{"formula": "Bi2O5Sr2", "sg": "#62", "measured": "a = 14.293, b = 6.172, c = 7.651 Å (XRD, on the paper's own axes)", "xc": "GGA-PBE", "cell parameter a [Å]": 14.707, "length of lattice vector b [Å]": 6.234, "cell length c [Å]": 7.752}
{"formula": "AgBiBr6Cs2", "sg": "#225", "measured": "a = 11.278 Å (cubic double perovskite, 300 K, neutron powder diffraction)", "xc": "LAK", "cell parameter a [Å]": 11.472}
{"formula": "2H-MoSe2", "sg": "#194", "measured": "a = 3.3 Å", "xc": "optB88-vdW", "cell parameter a [Å]": 3.332, "cell length c [Å]": 13.170}
{"formula": "antigorite (H62Mg48O147Si34)", "xc": "B3LYP", "cell parameter a [Å]": 7.412, "length of lattice vector b [Å]": 9.292, "cell length c [Å]": 43.694, "beta [degrees]": 91.28}
{"formula": "MgO", "measured": "a = 4.208 Å", "xc": "B3LYP", "cell parameter a [Å]": 4.223}
{"formula": "CaZn2", "sg": "Imma", "measured": "a = 4.591, b = 7.337, c = 7.667 Å (on the paper's own axes)", "xc": "MS2", "cell parameter a [Å]": 4.503, "length of lattice vector b [Å]": 7.277, "cell length c [Å]": 7.434}
{"formula": "Nd2Te3", "sg": "#62", "measured": "a = 12.186, b = 4.387, c = 11.869 Å (153 K, diffraction, on the paper's own axes)", "xc": "HSE", "cell parameter a [Å]": 12.300, "length of lattice vector b [Å]": 4.419, "cell length c [Å]": 12.012}
{"formula": "C15 HoPt2", "measured": "a = 7.591 Å (diffraction)", "xc": "BEEF-vdW", "cell parameter a [Å]": 7.707}
{"formula": "chalcopyrite As2SiZn", "sg": "#122", "measured": "a = 5.61, c = 10.88 Å (chalcopyrite, 298 K)", "xc": "PBE0", "cell parameter a [Å]": 5.627, "cell length c [Å]": 10.919}
{"formula": "InKSe2", "sg": "#15", "xc": "HSEsol", "cell parameter a [Å]": 11.420, "length of lattice vector b [Å]": 11.424, "cell length c [Å]": 15.562, "beta [degrees]": 99.80}
{"formula": "fluorite-type LuH2", "sg": "Fm-3m", "measured": "a = 5.033 Å (cubic fluorite-type, powder)", "xc": "r2SCAN0", "cell parameter a [Å]": 5.010}
{"formula": "orthorhombic DyFeO3", "measured": "a = 5.596, b = 7.629, c = 5.301 Å (293 K, diffraction, on the paper's own axes)", "xc": "r2SCAN+D4", "cell parameter a [Å]": 5.589, "length of lattice vector b [Å]": 7.570, "cell length c [Å]": 5.244}
{"formula": "antifluorite K2Te", "measured": "a = 8.15 Å (fluorite, X-ray diffraction)", "xc": "revPBE+D3", "cell parameter a [Å]": 8.100}
{"formula": "B2Fe2O5", "sg": "#2", "measured": "a = 3.239, b = 6.168, c = 9.387 Å (single crystal, single-crystal X-ray diffraction, on the paper's own axes)", "xc": "HSEsol", "cell parameter a [Å]": 3.224, "length of lattice vector b [Å]": 6.096, "cell length c [Å]": 9.281, "α [degrees]": 104.36, "beta [degrees]": 90.49, "unit-cell parameter γ [degrees]": 91.70}
{"formula": "delafossite CrO2Pd", "measured": "a = 2.923, c = 18.093 Å (delafossite, 300 K, hexagonal setting, synchrotron X-ray powder diffraction)", "xc": "SCAN", "cell parameter a [Å]": 2.915, "cell length c [Å]": 18.118}
{"formula": "zero-dimensional perovskite Br6Cs4Pb", "sg": "#167", "measured": "a = 13.719, c = 17.308 Å (trigonal zero-dimensional halide, powder, 298 K, hexagonal setting, synchrotron XRD)", "xc": "vdW-DF3-opt2", "cell parameter a [Å]": 13.556, "cell length c [Å]": 17.182}